Computed values

According to PET-OMAD-S (machine-learned potential), strontium copper tin germanide (Sr2Cu2SnGe3) (No. 38) (remark: without LO-TO splitting) has a highest zone-center phonon frequency of 222 cm-1.
At the r²SCAN level, CaSb2RuO6 (R3) (-3% uniaxial strain along [0001]) shows a net magnetic moment of 0.20 μB/atom.
According to r2SCAN+rVV10, Ge3Bi2Te6 (No. 160) (pressure: 6 GPa) has a volume of 26.9 Å³/atom. Measurements on Ge3Bi2Te6 (R3m) at ambient pressure find a volume of 28.37 Å³/atom (diffraction).
According to GLLB-SC, Zn2CdCa3N2As2 (No. 6) has a computed smallest direct gap of 0.457 eV.
At the r²SCAN level, sodium zinc antimonide (Na4ZnSb2) (No. 166) shows a hole mass (harmonic mean over directions) of 0.619 m_e.
According to PBEsol+DMFT, ScPd2Co (P4/mmm) has a largest lasting moment of a d shell in the paramagnet of 1.542 μB, a largest instantaneous moment of a d shell of 1.788 μB and a mass enhancement of the quasiparticles of 5.559.
At the PET-OMAD-S (machine-learned potential) level, BaCuSF (barium copper sulfur fluoride) (No. 129) shows a volume of 18.4 Å³/atom.
At the GGA-PBEsol level, vanadium oxide (V4O5) (No. 87) (remark: doubtful) shows a formation energy of -2.09 eV/atom.
At the GGA-PBEsol level, BaSrZr2O6 (Pmma) (Pmma order with 33% unlike pairs) shows a volume of 14.2 Å³/atom.
At the PET-OMat-S (machine-learned potential) level, FeP (I4/mmm) shows a bulk modulus of 206 GPa. In the lab, FeP (MnP-type orthorhombic, Pnma) shows a bulk modulus of 205 GPa (high-pressure diffraction).
At the LDA level, lanthanum ruthenium silicide (LaRuSi2) (No. 63) shows a computed band gap of 0.00 eV.
At the TASK level, InGaAl8As4P6 (Pm) (+0.75% biaxial strain in the (001) plane) (remark: doubtful) shows a mean electron effective mass of 0.33 m_e.
At the GGA-PBEsol level, InHg2LiSe2S2 (No. 81) (under biaxial strain of +2% in the (001) plane) shows a mean electron effective mass of 0.09 m_e.
According to GGA-PBEsol, NaCN (sodium cyanide) (No. 9) (pressure: 0.5 GPa) (remark: doubtful) has a hole mass (harmonic mean over directions) of 3.088 m_e.
According to PBEsol+SOC, fct PtCo (uniaxial strain ε = +1% along [001]) has a computed band gap of 0.00 eV. In experiments on unstrained PtCo (phase not stated), the band gap is 0 eV (metallic, no gap).
At the MACE-MPA-0 (machine-learned potential) level, Ga5P4As (No. 166) shows a shear modulus (Hill average) of 45.79 GPa, a Young's modulus (Hill average) of 116.6 GPa, an elastic constant C11 of 146.0 GPa, an elastic constant C12 of 54.53 GPa, an elastic constant C13 of 60.30 GPa and an elastic constant C33 of 128.7 GPa.
According to HSE06, GaSrSiH (No. 156) (under biaxial strain of -2.4% in the (10-10) plane) has a lowest optical phonon at the zone centre (negative if imaginary) of 133.9 cm⁻¹.
At the GGA-PBEsol level, Chevrel-phase Mo3S4 (+3% shear deformation between [11-20] and [0001]) shows an energy relative to the unstrained cell of 2.061 meV/atom and a shear stress of 1.190 GPa.
According to HSE06+D3, C4H12I4N2 (No. 2) (pressure: 3 GPa) has a volume of 12.5 Å³/atom. Experiment gives C4H12I4N2 (P-1) at ambient pressure a volume of 14.31 Å³/atom (85 K, diffraction).
According to GGA-PBEsol, intermetallic Mn2CoPt (No. 123) has a net magnetic moment of 2.19 μB/atom.
At the r²SCAN level, barium indium gallium oxide (BaInGaO4) (No. 74) shows a mean electron effective mass of 0.30 m_e.
According to GGA-PBEsol, intermetallic Co2Pt7 (No. 162) has a lowest optical phonon at the zone centre (negative if imaginary) of 68.90 cm⁻¹.
According to SevenNet-l3i5 (machine-learned potential), titanium tungsten aluminum carbide (TiW2AlC2) (No. 194) has a lowest optical phonon at the zone centre (negative if imaginary) of 34.94 cm⁻¹.
At the HSE06 level, Cd4SeSPo2 (Fmm2) shows a volume of 32.5 Å³/atom.
According to SCAN, V2Ag2MgBaO8 (No. 147) (uniaxial strain ε = +0.8% along [0001]) has a computed smallest direct gap of 3.343 eV.
At the GGA-PBEsol level, intermetallic YNiLi (No. 51) shows a formation energy of -0.19 eV/atom.
According to PET-OMat-S (machine-learned potential), SnPb4Se3Te2 (No. 160) (under biaxial strain of -1.5% in the (11-20) plane) has an energy relative to the unstrained cell of 3.175 meV/atom and a mean in-plane stress, positive in tension of -1.108 GPa.
At the r²SCAN level, intermetallic Co2NiSn (No. 123) (remark: doubtful: it relaxed to a cell whose proportions differ from the given one's by over 8%; without LO-TO splitting) shows a highest zone-center phonon frequency of 254 cm-1.
At the GGA-PBEsol level, Pb2Cs4Cl4IBr3 (No. 38) shows a mean electron effective mass of 0.30 m_e.
According to optB88-vdW, YBa2Ag3O6 (P4/mmm) (at 16 GPa) has a density of states within about 0.4 eV of the Fermi level of 0.099 states/eV per atom.
At the HSE06 level, Zn2SnSiSb4 (I-4) shows a computed band gap of 0.86 eV.
According to AM05, intermetallic Mg4Ce2PtCu (No. 38) (+3.38% shear deformation between [100] and [010]) has a net magnetic moment of 0.20 μB/atom.